Crystal  Symmetry  Case  Functional  Remark  Result  expt.
WC-type ZrSe  P-6m2  -  r²SCAN  without LO-TO splitting  highest Γ-point phonon frequency 235 cm^-1  -
SrPdH6  R-3m  -  revPBE0  -  calculated VBM–CBM gap 3.47 eV  -
Al2GaBP4  Pmm2  at p = 1.5 GPa  r²SCAN  -  cell parameter a 3.652 Å; cell length b 7.370 Å; c-axis lattice parameter 5.280 Å; mass per unit volume 3.019 g cm⁻³; average nearest-neighbor distance 2.172 Å; d_min(P–first shell) 1.999 Å  -
Ga2AlP3  P3m1  +2% biaxial strain in the (0001) plane, other dimensions held  r²SCAN  -  strain energy 10.57 meV per atom; average in-plane normal stress (+ tensile, − compressive) 4.114 GPa  -
HgPtTi  P4/nmm  sheared by +3.6% between the [100] and [001] axes  HSE06  -  calculated VBM–CBM gap 0.00 eV  -
SrKSb  P4/nmm  -  PET-OMat-S (machine-learned potential)  -  G_VRH 5.70 GPa; modulus of elasticity (Hill average) 15.22 GPa; c11 28.84 GPa; c12 3.28 GPa; c13 11.91 GPa; c33 28.06 GPa  -
SnHgS2  P-3m1  -  LDA  -  average volume per atom 23.6 Å^3/atom  -
CuHg2GaS4  I-42m  -  HSEsol  -  effective mass of electrons 0.12 m_0  -
ordered Cd0.8Hg0.2S0.2Te0.8  R3m  -  HSE06  -  calculated VBM–CBM gap 0.73 eV  -
Ir3Cr  Pm-3m  +1% axial strain in the [111] direction  MACE-MPA-0 (machine-learned potential)  -  average volume per atom 14.1 Å^3/atom  -
SnNi2Zr2  Cmmm  biaxially strained by +1.5% in the (010) plane  PBEsol  -  average volume per atom 17.5 Å^3/atom  unstrained SnNi2Zr2 (P4/mbm): volume 17.05 Å³/atom (diffraction)
PdLaSi  I41md  +0.75% axial strain in the [110] direction  PBEsol  -  frequency of the lowest Γ-point optical mode (negative values denote imaginary frequencies) 72.41 cm^-1  -
ordered Cs0.5Rb0.5AgSe  P4mm  -  DD-RSH-CAM  -  calculated minimum direct band gap 2.110 eV  -
In4ZnAs4S  R3m  -  PET-OMat-S (machine-learned potential)  -  average volume per atom 28.0 Å^3/atom  -
Mg2AgGaTe4  I-42m  -  PET-OMAD-S (machine-learned potential)  -  c44 18.39 GPa; isotropic Poisson ratio (VRH) 0.333; polycrystalline longitudinal sound velocity 3.474 km s⁻¹; speed of sound (shear waves, polycrystal) 1.740 km s⁻¹; Debye temperature from elastic wave velocities 183.7 K  -
AlInScN3  P3m1  -2.25% axial strain in the [1-100] direction  TPSS  -  average volume per atom 10.8 Å^3/atom  -
BiInSr2O6  C2/m  -  AM05  -  effective mass of electrons 0.43 m_0  -
ordered Mg0.25Hg0.5Zn0.25Te0.5S0.5  Fmm2  -  r²SCAN  -  effective mass of electrons 0.09 m_0  -
CoCa3C4  C2/m  ε_biax = +1% in the (100) plane, all other strains zero  r²SCAN  without LO-TO splitting  highest Γ-point phonon frequency 1639 cm^-1  -
TiZr2S3Se3  R3  -  r2SCAN+rVV10  -  effective mass of electrons 0.66 m_0  -
BaNaP  P4/nmm  -  vdW-DF3-opt2  -  E_f -0.82 eV per atom  -
TiZrHfSe6  Cm  -  rVV10  -  average volume per atom 24.8 Å^3/atom  -
PdPt3V2  Pmm2  -  HSE06  -  average volume per atom 14.2 Å^3/atom  -
MgAsSe3  R-3  -  r2SCAN+D3(BJ)  doubtful  hole effective mass (harmonic mean over directions) 0.895 m_0  -